compound & symmetry & system & method & remark & volume [Å³ per atom] & measured \\
\hline
CaLa₂Pd₃ & P4/mmm, No. 123 & - & PBEsol & - & 22.9 & - \\
Te4Sb3AsCl4 & Cm & - & PET-MAD-S 1.6+D3(BJ) (machine-learned potential) & - & 31.9 & - \\
PbHg₂ZnTe₄ & Pmm2, No. 25 & - & r2SCAN & - & 36.2 & - \\
ordered Au₂Sn₀.₅Si₀.₅Bi₂ & Pm, No. 6 & - & SG4 & - & 24.8 & - \\
mitrofanovite Pt₃Te₄ & R-3m, No. 166 & - & rVV10 & - & 24.9 & volume = 23.21 Å³/atom (diffraction) \\
Ca₂H₃Cl & P-3m1, No. 164 & - & PBEsol & doubtful: it relaxed to a cell whose proportions differ from the given one's by over 8% & 13.5 & - \\
MgGePAs & I212121 & - & PBEsol & - & 23.2 & - \\
MgPd₅ & Cmmm, No. 65 & -1.2% equibiaxial strain in (001) & rMS-RPBEl & - & 14.9 & - \\
In₂GaN₃ & P-3m1, No. 164 & - & r2SCAN & - & 11.6 & - \\
VFePtPd & I-4m2 & - & mBEEF & doubtful & 13.8 & - \\
Ga5P4Bi & R3m & - & PBEsol & - & 22.1 & - \\
Ba₂Zn₂SiAl & P-6m2, No. 187 & - & PET-MAD-S 1.6 (machine-learned potential) & - & 28.2 & - \\
AlB₂N₃ & Imm2, No. 44 & - & PBEsol & - & 7.2 & - \\
BaCaZn2Ag2 & P-3m1 & - & PBEsol & - & 24.3 & - \\
beta-BaZn₂P₂ & - & - & optB88-vdW & - & 21.4 & volume = 21.37 Å³/atom (diffraction) \\
Mn3Cu & Pm-3m & - & PBEsol & - & 10.6 & - \\
rock-salt InN & Fm-3m & -0.5% uniaxial strain along [111] & PBEsol & - & 12.5 & unstrained InN (P63mc): volume = 15.39 Å³/atom (diffraction) \\
Mg₅HgSe₄Te₂ & P3m1, No. 156 & - & r²SCAN+rVV10 & - & 28.8 & - \\
ordered Rb₀.₅K₁.₅ZnAsH & Pm, No. 6 & uniaxially strained by -3.6% along [001] & SevenNet-l3i5+D3(BJ) (machine-learned potential) & - & 24.8 & - \\
MoV₂S₆ & R-3, No. 148 & uniaxially strained by +2.4% along [11-20] & SCAN+rVV10 & - & 17.6 & - \\
SiO₂ (silicon(IV) oxide) & C2, No. 5 & -1.6% equibiaxial strain in (010) & SevenNet-0+D3(BJ) (machine-learned potential) & - & 14.6 & unstrained SiO2 (P3121): volume = 12.62 Å³/atom (diffraction) \\
AlTe (aluminium monotelluride) & Fm-3m, No. 225 & - & HSE06 & - & 24.5 & - \\
GeO₂ (germanium oxide) & Ima2, No. 46 & - & PET-OMAD-S+D3(BJ) (machine-learned potential) & - & 18.5 & GeO2 (P42/mnm): volume = 9.20 Å³/atom (diffraction) \\
Mg5CdZn2O8 & P4/mmm & at 5 GPa & HSE06 & - & 9.8 & - \\